Computed values

According to TASK, PICl6 (space group P-421m) (at 4 GPa) has a median energy of the optical transitions of 9.775 eV.
According to HSE06 hybrid DFT, ordered In0.875Ga0.125P0.25As0.75 (space group #25) has a calculated smallest direct gap of 0.639 eV.
At the rMS-RPBEl level, Cd2Nb2O7 (space group #12) (remark: doubtful) shows a hole mass (harmonic mean over directions) of 1.826 m_e.
According to r2SCAN meta-GGA, TaRhCu4 (space group #216) has a volume of 13 Å³/atom.
According to rigid-ion Morse (force field), cubic SrTiO3 (space group Pm-3m) (+2.4% biaxial strain in the (111) plane, other dimensions held) has an energy relative to the unstrained cell of 17.10 meV/atom and a mean in-plane stress, positive in tension of 8.928 GPa.
According to PET-MAD-S 1.6 (machine-learned potential), SbIn3S4Te2 (space group #8) has a formation energy of -0.5 eV/atom.
According to DFT (PBEsol), MnNi7 (space group Cmmm) has a net magnetic moment of 0.9 μB/atom.
According to r2SCAN meta-GGA, TaMnNi5Rh (space group #47) (ε_[010] = +1.6%, uniaxial) has a lattice constant a of 3.626 Å, a lattice constant b of 5.218 Å, a lattice constant c of 5.162 Å, a density of 10.75 g/cm³, a mean distance to the nearest neighbour of 2.547 Å and a shortest distance from Mn to its first shell of neighbours of 2.575 Å.
At the HSE06 hybrid DFT level, ordered Ge0.6Si0.4 (space group #74) shows a calculated smallest direct gap of 1.063 eV.
At the DFT (PBEsol) level, SrSi4O9 (space group #188) shows a hole mass (harmonic mean over directions) of 1.994 m_e, a shear modulus (Hill average) of 72.69 GPa, a Young's modulus (Hill average) of 185.6 GPa, an elastic constant C11 of 217.6 GPa and an elastic constant C12 of 70.70 GPa.
According to DFT (PBEsol), In8As3Sb5 (space group R3m) has a volume of 32 Å³/atom.
According to DFT (PBEsol), ordered Ca2IrPtAl0.5Ga0.5 (space group #5) has a volume of 20 Å³/atom.
At the r2SCAN+D3(BJ) level, C4H8N10O8 (space group P-1) (at 3 GPa) (remark: doubtful) shows a mean electron effective mass of 4.10 m_e.
At the v2-sregTM level, Zr2PtNi (space group #11) shows a density of states within about 0.2 eV of the Fermi level of 0.585 states/eV per atom.
According to HSE06 hybrid DFT, AuInGeSe2S2 (space group #5) has a shortest distance from Ge to its first shell of neighbours of 2.237 Å and a longest distance from Ge to its first shell of neighbours of 2.369 Å.
At the DFT (PBEsol) level, MgV2B6 (space group #191) shows a density of states within about 0.2 eV of the Fermi level of 0.257 states/eV per atom.
At the SOGGA level, TaCo2Ni (space group #119) (shear strain of +1.5% between the [100] and [001] directions) shows a calculated band gap of 0.0 eV.
At the r2SCAN meta-GGA level, WRu3FeSi5 (space group P4mm) shows a formation energy of -0.4 eV/atom.
At the TASK level, Sr3As2 (space group #164) shows a hole mass (harmonic mean over directions) of 0.490 m_e.
At the PET-OMat-S (machine-learned potential) level, Pb7S2Se2Te3 (space group #12) shows a shear modulus (Hill average) of 19.53 GPa, a Young's modulus (Hill average) of 50.41 GPa, a Poisson's ratio (Hill average) of 0.290, a longitudinal speed of sound in a polycrystal of 2.919 km/s, a transverse speed of sound in a polycrystal of 1.587 km/s and an elastic Debye temperature of 167.0 K.
According to HSE06 hybrid DFT, FeCo2Ni5 (space group Cmmm) has a density of states within about 0.2 eV of the Fermi level of 0.225 states/eV per atom, a spin polarisation near the Fermi level of -6.19 % and a largest spin moment on one atom of 3.268 μB.
According to r2SCAN meta-GGA, TiNb5NiPt (space group #25) (+0.75% equibiaxial strain in (100)) has a longest distance from Pt to its first shell of neighbours of 2.905 Å and a strain normal to the (100) plane of -0.435 %.
According to MACE-MPA-0 (machine-learned potential), Ta2VRu3 (space group #194) has a bulk modulus of 272 GPa.
At the DFT (PBEsol) level, MgSnS2 (space group #129) (lattice fixed to that of MgSnSe2) shows a calculated band gap of 0.7 eV.
According to WC, ordered Sr0.5Ca0.5Sn2 (space group #10) (remark: doubtful) has a density of states within about 0.2 eV of the Fermi level of 0.139 states/eV per atom.
At the DFT (PBEsol) level, CsCl-type RuGa (+0.75% equibiaxial strain in (001)) shows a volume of 13 Å³/atom. In the lab, unstrained RuGa (Pm-3m) shows a volume of 13.64 Å³/atom (diffraction).
At the PBEsol+DMFT level, CoNiInSb (space group #51) shows a largest lasting moment of a d shell in the paramagnet of 0.500 μB, a largest instantaneous moment of a d shell of 1.439 μB and a mass enhancement of the quasiparticles of 1.819.
According to DFT (PBEsol), ilmenite-type MgGeO3 (ε_[1-100] = -0.5%, uniaxial) (remark: doubtful) has a hole mass (harmonic mean over directions) of 1.835 m_e.
According to r2SCAN meta-GGA, Cu3Sn (space group #194) (shear strain of +3% between the [0001] and [11-20] directions) (remark: doubtful) has a density of states within about 0.2 eV of the Fermi level of 0.277 states/eV per atom.
At the DFT-LDA level, MoCo4Pt (space group #216) shows a density of states within about 0.2 eV of the Fermi level of 1.531 states/eV per atom, a spin polarisation near the Fermi level of -55.50 % and a largest spin moment on one atom of 0.654 μB.
At the r2SCAN meta-GGA level, Rh3Ni4 (space group #12) shows a formation energy of 0.1 eV/atom.
At the vdW-DF-cx level, ordered ZrI0.5Cl0.5Br2 (space group #8) (Cm chemical order, 67% hetero-pairs) (remark: doubtful: the gap is so narrow that the bands may be inverted) shows a mean electron effective mass of 2.06 m_e.